Calculated properties

We ran revPBE on a neutral missing selenium atom in a sheet of Ge2SSe (supercell size: 32 atoms) (remark: doubtful) and found that its ionization potential (IP) is 4.29 eV. We ran LDA on a neutral missing selenium atom (3-fold site) in a sheet of SSb4Se2Te3 (supercell size: 20 atoms) (remark: doubtful) and found that its ionization potential (IP) is 4.55 eV. When a sheet of BiSbS2I2 [Pmc21] (2 layers) is calculated with HSE06@PBE, the ionization potential (IP) is 6.67 eV. We ran HSE06@PBE on the (100) surface of Te8Se [C2] (11.1 Å film) and found that its ionization potential (IP) is 4.98 eV. When the (11-20) surface of PbCdTe2 [R-3m] (6.7 Å film) is calculated with PBE, the ionization potential (IP) is 4.64 eV. When the (100) surface plane of O6Sr2TiZr [No. 87] (5.7-Å-thick slab) is calculated with PBE, the ionization potential (IP) is 5.38 eV. We ran MS2 on the (100) surface plane of Ag3Cl4Li [No. 12] (19.1-Å-thick slab) and found that its ionization potential (IP) is 6.11 eV. When the (11-20) surface plane of CuLiS [No. 194] (5.8-Å-thick slab) is calculated with B3LYP, the ionization potential (IP) is 6.20 eV. We ran LDA on an ultrathin sheet of CeO2S2Zr [No. 160] (1-layer) (remark: doubtful) and found that its ionization potential (IP) is 6.96 eV. When a (110) film of AlAs (about 10 Å thick, with Sb for the outermost As) is calculated with AM05, the ionization potential (IP) is 4.70 eV. We ran LDA on the (100) surface plane of t-O2Zr (7.2-Å-thick slab) and found that its ionization potential (IP) is 6.34 eV. When the (11-20) surface plane of STeZn2 [No. 156] (6.1-Å-thick slab) is calculated with PBE, the ionization potential (IP) is 5.60 eV. When the (110) surface plane of thortveitite-type Ge2In2O7 [No. 12] (16.0-Å-thick slab) is calculated with PBE, the ionization potential (IP) is 7.36 eV. We ran r2SCAN+rVV10 on a sheet of GeSb2Te4 [R3m] (2 layers) (remark: doubtful) and found that its ionization potential (IP) is 5.40 eV. When a sheet of α-GeSe [Pnma] (1 layer) is calculated with LDA, the ionization potential (IP) is 4.76 eV. As measured, GeSe (orthorhombic (GeS-type, Pnma)) has an ionisation energy of 5.47 eV (photoemission). When an ultrathin sheet of In2SSe [No. 160] (2-layer) is calculated with r2SCAN+D3(BJ) (remark: doubtful), the ionization potential (IP) is 5.99 eV. We ran revTPSS on the (100) surface plane of As2In5P2Sb [No. 119] (8.6-Å-thick slab) and found that its ionization potential (IP) is 4.72 eV. We ran r²SCAN on an ultrathin sheet of GeSSe5Sn2 [No. 8] (3-layer) (remark: doubtful) and found that its ionization potential (IP) is 6.26 eV. We ran HSE06@PBE on the (110) surface plane of rock-salt BaTe [No. 225] (22.6-Å-thick slab) and found that its ionization potential (IP) is 4.45 eV. Measurements on BaTe (cubic, Fm-3m) find an ionisation energy of 4.8 eV (298 K, photoelectric threshold). When the (110) surface plane of Cl3K2Rb [No. 139] (6.3-Å-thick slab) is calculated with HSE06@PBE, the ionization potential (IP) is 7.14 eV. When the (001) surface plane of wulfenite (MoO4Pb) [No. 88] (12.0-Å-thick slab) is calculated with PBE, the ionization potential (IP) is 6.80 eV. We ran PBEsol on the (100) surface plane of AlGa2Sb3 [No. 44] (4.3-Å-thick slab) and found that its ionization potential (IP) is 4.93 eV. When a sheet of H4FeMnO4 [P2/m] (1 layer) is calculated with PW91 (remark: not the ground state), the ionization potential (IP) is 1.15 eV. When the (100) surface plane of O3SiZn [No. 12] (14.9-Å-thick slab) is calculated with PBE, the ionization potential (IP) is 6.41 eV. We ran PBEsol on the (100) surface plane of Hf2KLaO6 [No. 121] (11.4-Å-thick slab) and found that its ionization potential (IP) is 5.95 eV. We ran r²SCAN on the (11-20) surface plane of AlAsGaN [No. 156] (3.6-Å-thick slab) and found that its ionization potential (IP) is 5.74 eV. When the (010) surface plane of beta-NaFeO2-type MgN2Si (9.7-Å-thick slab) is calculated with r²SCAN, the ionization potential (IP) is 5.67 eV. When an ultrathin sheet of 1T-Se2Sn (5-layer) is calculated with HSEsol, the ionization potential (IP) is 6.40 eV. We ran MS2 on a sheet of 1T-HfSe2 [P-3m1] (3 layers) and found that its ionization potential (IP) is 5.70 eV. We ran PBE on the (10-10) surface plane of AlCu2InO4 [No. 164] (5.4-Å-thick slab) and found that its ionization potential (IP) is 5.00 eV. We ran RPBE on the (001) surface plane of AlN2Sc [No. 141] (8.4-Å-thick slab) and found that its ionization potential (IP) is 3.62 eV. We ran r²SCAN on an ultrathin sheet of I3Sb and found that its ionization potential (IP) is 6.37 eV.